DFT results

formula, symmetry, system, theory, remark, result, measured
orthorhombic TaNb3As2N2, Pmm2, -, WC, -, density of states within about 0.2 eV of the Fermi level 0.200 states/eV per atom, -
tetragonal Ti2RuAl, P4/mmm, -, MS2, -, density of states within about 0.2 eV of the Fermi level 0.902 states/eV per atom; mean Fermi velocity 2.318 10⁵ m/s, -
cubic PbSrRu2O6, Fm-3m, under 1.5 GPa, DFT-PBEsol, "doubtful: the k-mesh, or the interpolation on it, may be too coarse", density of states within about 0.2 eV of the Fermi level 0.508 states/eV per atom; largest spin moment on one atom 1.121 μB, -
trigonal SnReS3Se, P3m1, -, DFT-PBE, -, density of states within about 0.2 eV of the Fermi level 0.500 states/eV per atom, -
hexagonal HfZr, P-6m2, -, DFT-PBE, -, density of states within about 0.2 eV of the Fermi level 0.907 states/eV per atom; mean Fermi velocity 3.159 10⁵ m/s, -
monoclinic CoNi3GeSi3, Pm, +3% equibiaxial strain in (010), DFT-PBEsol, -, "density of states within about 0.2 eV of the Fermi level 0.319 states/eV per atom; energy relative to the unstrained cell 5.503 meV/atom; mean in-plane stress, positive in tension 2.827 GPa", -
L12 Fe3Pt, Pm-3m, -, WC, -, density of states within about 0.2 eV of the Fermi level 1.197 states/eV per atom; spin polarisation near the Fermi level -28.11 %; largest spin moment on one atom 2.536 μB, ordered moment 2.7 μB (for Fe)
orthorhombic MnFeNi, Imm2, +1.2% equibiaxial strain in (001), vdW-DF-cx, "doubtful: the average over energy may be far from the value at the Fermi level itself, and can even change the other way", density of states within about 0.2 eV of the Fermi level 1.466 states/eV per atom, -
hexagonal CdPbSi, P6_3/mmc, -, DFT-PBEsol, doubtful, density of states within about 0.2 eV of the Fermi level 0.461 states/eV per atom, -
Heusler FeCo2In, Fm-3m, +3% biaxial strain in the (001) plane, DFT-r2SCAN, doubtful, density of states within about 0.2 eV of the Fermi level 0.589 states/eV per atom; spin polarisation near the Fermi level -42.95 %, -
trigonal TaSi4C5, P3m1, "(0001) in-plane biaxial strain of +1.5%, no out-of-plane cell relaxation", DFT-r2SCAN, -, "density of states within about 0.2 eV of the Fermi level 0.239 states/eV per atom; energy relative to the unstrained cell 8.566 meV/atom; mean in-plane stress, positive in tension 8.075 GPa", -
monoclinic TaNbN2, C2/m, +1.5% equibiaxial strain in (001), DFT (LDA), -, density of states within about 0.2 eV of the Fermi level 0.194 states/eV per atom, -